GeS2 (Ibam), -2.4% biaxial strain in the (001) plane
functional: HSE06+D3(BJ)
calculated electronic band gap: 2.9 eV
experiment: unstrained GeS2 (phase not stated): band gap 3.4 eV

cinnabar HgTe (P3121)
functional: GW (G0W0 from LDA)
calculated electronic band gap: 0.6 eV
experiment: HgTe (F-43m): band gap 0.0 eV (300 K)

cubic cadmium indium sulfide
functional: HSE06@PBE
calculated electronic band gap: 1.9 eV
experiment: band gap 2.21 eV (300 K, indirect, reflectivity)

TaWMoS₆ (P3m1, no. 156), +0.75% isotropic strain within the (0001) plane
functional: r2SCAN
calculated electronic band gap: 0.0 eV

NbTi₃Si₂Ge₂ (Pm, no. 6)
functional: r2SCAN+D3(BJ)
calculated electronic band gap: 0.0 eV

TiCrN₂ (P3m1, no. 156), ε_[0001] = -1.5%, uniaxial
functional: vdW-DF-cx
calculated electronic band gap: 0.0 eV

InGaZnO₄ (IGZO) (R3m, no. 160), -3% [11-20] uniaxial strain, lateral dimensions fixed
functional: PBEsol
calculated electronic band gap: 1.2 eV
experiment: unstrained InGaZnO4 (R-3m): band gap 3.5 eV (single crystal)

ordered NaAgSe₀.₅Te₀.₅ (P4mm, no. 99)
functional: r2SCAN+D3(BJ)
calculated electronic band gap: 0.7 eV

ordered In₀.₅Ga₀.₅N (P3m1, no. 156), (10-10)-plane biaxial strain: +2%, cell clamped out of plane
functional: HSE06@PBE
calculated electronic band gap: 1.1 eV
experiment: In0.5Ga0.5N (alloy, wurtzite, P63mc): band gap 1.75 eV (film, 295 K, optical absorption)

Na₂Sb₄O₁₁ (R-3c, no. 167)
functional: HSE06
calculated electronic band gap: 2.8 eV

NbW₂MoS₈ (P3m1, no. 156), (0001)-plane biaxial strain: +2%, cell clamped out of plane
functional: GFN1-xTB (tight binding)
calculated electronic band gap: 0.0 eV

ScAlO3 (R3c), +0.8% biaxial strain in the (0001) plane
functional: PBE
calculated electronic band gap: 4.7 eV

YNbO₄ (yttrium niobate) (P-4m2, no. 115), pressurized to 6 GPa
functional: GW (G0W0 from PBE)
calculated electronic band gap: 2.8 eV
experiment: YNbO4 (C2/c) at ambient pressure: band gap 4.1 eV (powder, absorption edge and luminescence excitation)

CuInSe₂ (copper indium diselenide) (Pmn2₁, no. 31), +2% isotropic strain within the (010) plane
functional: HSE06
calculated electronic band gap: 0.0 eV
experiment: unstrained CuInSe2 (chalcopyrite, I-42d): band gap 0.98 eV

Sr3FeN3 (P63/m), on the lattice of Ba3FeN3
functional: PBEsol
calculated electronic band gap: 0.0 eV

MnNiP (P-62m, no. 189), +2.4% isotropic strain within the (10-10) plane
functional: PBEsol
calculated electronic band gap: 0.0 eV

SrTiO₃ (strontium titanate) (P4mm, no. 99)
functional: HSEsol
calculated electronic band gap: 3.3 eV
experiment: SrTiO3 (Pm-3m): band gap 3.2 eV (powder, photoelectrochemical photocurrent spectrum)

2H-copper gallium oxide, +1.6% isotropic strain within the (0001) plane
functional: AM05
calculated electronic band gap: 0.8 eV
experiment: unstrained CuGaO2 (delafossite): optical gap 3.6 eV (direct absorption edge)

Ta₂O₅ (tantalum pentoxide) (Pbam, no. 55)
functional: HSE06@PBE
calculated electronic band gap: 4.8 eV
experiment: Ta2O5 (phase not stated): band gap 4.0 eV (n-type)

WSSe (R3m, no. 160), (0001)-plane biaxial strain: +1.5%, cell clamped out of plane
functional: PBE0@PBE
calculated electronic band gap: 1.9 eV
experiment: WSSe (R3m): optical gap 1.77 eV (film, 1 layer, 295 K, micro-photoluminescence peak)

ordered Ge₀.₁Si₀.₉ (I-4, no. 82)
functional: GFN1-xTB (tight binding)
calculated electronic band gap: 0.5 eV

ordered ScGa₀.₅Al₀.₅O₃ (P-6m2, no. 187)
functional: GW (G0W0 from PBE)
calculated electronic band gap: 5.1 eV

ZnSnO2 (P4mm)
functional: HSE06@PBE
calculated electronic band gap: 2.2 eV

BePd (Pm-3m, no. 221), lattice parameters set to BeNi values
functional: PBEsol
calculated electronic band gap: 0.0 eV